At the rev-vdW-DF2 level, an Al-on-Sn substitution (Al_{Sn}) (3-fold site) in trigonal SnZnSeTe (space group P3m1) (substitution level 1/8) shows a lattice constant a of 4.151 Å, a lattice constant c of 16.23 Å, a mean distance from the doped site to its 3 nearest neighbours of 2.571 Å and a change in volume per atom of -0.140 %.
At the DFT-r2SCAN level, As substituting for C (next to 3 Mo and 1 Si) in MoSiC2 (space group P63mc) (1 in 16) shows a lattice constant a of 3.139 Å, a lattice constant c of 11.30 Å, a mean distance from the doped site to its 4 nearest neighbours of 2.459 Å and a change in volume per atom of 3.590 %.
At the DFT-PBEsol level, a Si-on-Ga substitution (Si_{Ga}) in orthorhombic GaAlAsBi (space group I2₁2₁2₁) (+2% equibiaxial strain parallel to (001), a {001} plane of the underlying tetragonal lattice, Si doping level 12.5%) shows a lattice constant a of 6.132 Å, a lattice constant b of 6.136 Å, a lattice constant c of 11.63 Å, a mean distance from the doped site to its 4 nearest neighbours of 2.579 Å and a change in volume per atom of -0.234 %.
According to DFT-PBEsol, Zr2PdZn (space group P4/mmm) has a lattice constant a of 3.362 Å, a lattice constant c of 6.341 Å, a density of 8.209 g/cm³, a mean distance to the nearest neighbour of 2.855 Å and a shortest distance between two atoms of 2.854 Å.
According to DFT-PBEsol, a Pb-on-Li substitution (Pb_{Li}) (3-fold site) in rhombohedral Li₈SnO₆ (lithium tin oxide) (space group R3̄) (6.25% Pb doping) has a lattice constant a of 5.600 Å, a lattice constant c of 16.16 Å, a mean distance from the doped site to its 3 nearest neighbours of 2.246 Å and a change in volume per atom of 11.75 %.
According to rev-vdW-DF2, tetragonal CuSnO₂ (copper tin oxide) (space group P4mm) has a lattice constant a of 3.850 Å, a lattice constant c of 4.188 Å, a density of 5.733 g/cm³, a mean distance to the nearest neighbour of 2.032 Å and a mean spacing of the layers of 4.188 Å.
At the DFT-PBE level, a Mg-on-Al substitution (Mg_{Al}) in rhombohedral ordered In₀.₅GaAl₀.₅O₃ (space group R3) (substitution level 1/4) shows a lattice constant a of 5.160 Å, a lattice constant c of 13.79 Å, a mean distance from the doped site to its 6 nearest neighbours of 2.098 Å and a change in volume per atom of 1.650 %.
According to DFT-PBE, trigonal GaAlNP (space group P3m1) ((0001) biaxial strain, ε_∥ = +0.8%) has a lattice constant a of 3.548 Å and a lattice constant c of 11.66 Å.
At the DFT-PBEsol level, a Sc-on-Hf substitution (Sc_{Hf}) (site 2 of 2) in orthorhombic ordered Hf₀.₇₅Zr₀.₂₅O₂ (space group Pmm2) (substitution level 1/6) shows a lattice constant a of 3.579 Å, a lattice constant b of 7.171 Å, a lattice constant c of 5.113 Å, a mean distance from the doped site to its 4 nearest neighbours of 2.090 Å and a change in volume per atom of -0.056 %.
At the DFT (LDA) level, a Sb-on-Ge substitution (Sb_{Ge}) in tetragonal GeFe₂O₄ (space group I4₁/amd) (substitution level 1/4) shows a lattice constant a of 5.896 Å, a lattice constant c of 8.374 Å, a mean distance from the doped site to its 4 nearest neighbours of 2.028 Å and a change in volume per atom of 3.310 %.
At the DFT-PBE level, a slab cut parallel to the (0001) plane of Pb (thickness t ≈ 15 Å) shows a lattice constant a of 3.506 Å, a mean distance to the nearest neighbour of 3.480 Å and a height between the outermost atoms of 11.70 Å.
According to DFT-PBEsol, a C-on-N substitution (C_{N}) in orthorhombic Al₃NP₂ (space group C222) (substitution level 1/4) has a lattice constant a of 5.030 Å, a lattice constant b of 15.37 Å, a lattice constant c of 5.150 Å, a mean distance from the doped site to its 4 nearest neighbours of 1.973 Å and a change in volume per atom of 0.927 %.
At the DFT-PBEsol level, NaCl-type YSe shows a lattice constant a of 5.691 Å, a density of 6.051 g/cm³, a mean distance to the nearest neighbour of 2.845 Å and a shortest distance between two atoms of 2.845 Å. Experimentally, it has a = 5.701 Å (powder X-ray diffraction).
At the DFT-r2SCAN level, In substituting for Sn in HfSn3S8 (space group R-3m) (1 in 6) shows a lattice constant a of 7.415 Å, a lattice constant c of 18.15 Å, a mean distance from the doped site to its 6 nearest neighbours of 2.634 Å and a change in volume per atom of 0.293 %.
At the DFT-PBE level, orthorhombic TiOHCl (space group Pmm2) shows a lattice constant a of 3.038 Å, a lattice constant b of 3.079 Å and a lattice constant c of 5.549 Å.
According to DFT-r2SCAN, Br substituting for S (site 2 of 2) in Cd3SSeTe (space group P3m1) (1 in 6) has a lattice constant a of 4.430 Å, a lattice constant c of 21.54 Å, a mean distance from the doped site to its 4 nearest neighbours of 2.955 Å and a change in volume per atom of 2.627 %.